1. MnP-type NiSi [Pnma]: DFT (PBE) average volume per atom 12.2 A^3/atom [lab value: volume = 12.09 Å³/atom (diffraction)]